Compound	Space group	System	Method	Remark	Result	experimental value
MgB2SiN4	I-42m, #121	-	GGA-PBEsol	without LO-TO splitting	highest zone-center phonon 943 cm-1	-
PdGeS4	P2/m, #10	-	rev-vdW-DF2	-	formation energy -0.37 eV/atom	-
HgB4O7 (mercury tetraborate)	Cmcm, #63	-	GGA-PBEsol	-	bulk modulus 211 GPa	-
rocksalt mercuric sulfide	-	-	AM05	-	volume 20.4 Å³/atom	HgS (F-43m): volume = 25.05 Å³/atom (diffraction)
low cristobalite (silicon dioxide)	-	+4.5% shear strain between [001] and [100]	PET-OMat-S+D3(BJ) (machine-learned potential)	-	energy relative to the unstrained cell 5.968 meV/atom; shear stress 3.065 GPa	-
Ni3Pt2Ag	Cm, #8	-	SevenNet-0 (machine-learned potential)	-	volume 13.7 Å³/atom	-
YO2	Fm-3m	-	RPA@r²SCAN	-	formation energy -2.94 eV/atom	-
Sr2SH2	I4/mmm, #139	-	HSE	-	onset of strong absorption (10 per μm) 4.492 eV; reflectance at 589 nm 12.61 %; refractive index at 589 nm 2.101; extinction coefficient at 589 nm 0.000; refractive index at 193 nm 2.811; extinction coefficient at 193 nm 1.284	-
InBPSb	P-4m2	-	PET-MAD-S 1.6 (machine-learned potential)	without LO-TO splitting	highest zone-center phonon 715 cm-1	-
VPd	P4/mmm, #123	-	TM	doubtful: it includes the strain energy of another functional's geometry	formation energy -0.19 eV/atom	-
CoZn6Pd	P4/mmm	at 5 GPa	r²SCAN	-	lattice constant a 3.721 Å; lattice constant c 7.372 Å; density 9.070 g/cm³; mean distance to the nearest neighbour 2.576 Å; shortest distance from Zn to its first shell of neighbours 2.557 Å; longest distance from Zn to its first shell of neighbours 2.682 Å	-
MgSc3O	Cmmm	-	revTPSS	doubtful: it includes the strain energy of another functional's geometry	energy relative to the Pm-3m structure 17.34 meV/atom	-
MnIrCoPb	F-43m, #216	on the lattice of MnIrCoGe	PBEsol+DMFT	-	largest lasting moment of a d shell in the paramagnet 3.525 μB; largest instantaneous moment of a d shell 3.681 μB	-
Au2In2Bi	P-3m1, #164	on the lattice of Au2In2Sb	rMS-RPBEl	doubtful: the k-mesh, or the interpolation on it, may be too coarse	density of states within about 0.2 eV of the Fermi level 0.382 states/eV per atom	-
Mg2Ni2Si3	C2/m, #12	-	PET-OMAD-S (machine-learned potential)	-	volume 13.9 Å³/atom	-
In2AsSb	Pmn21, #31	-	HSE	doubtful: it includes the strain energy of another functional's geometry	energy relative to the Pmc21 order 4.173 meV/atom	-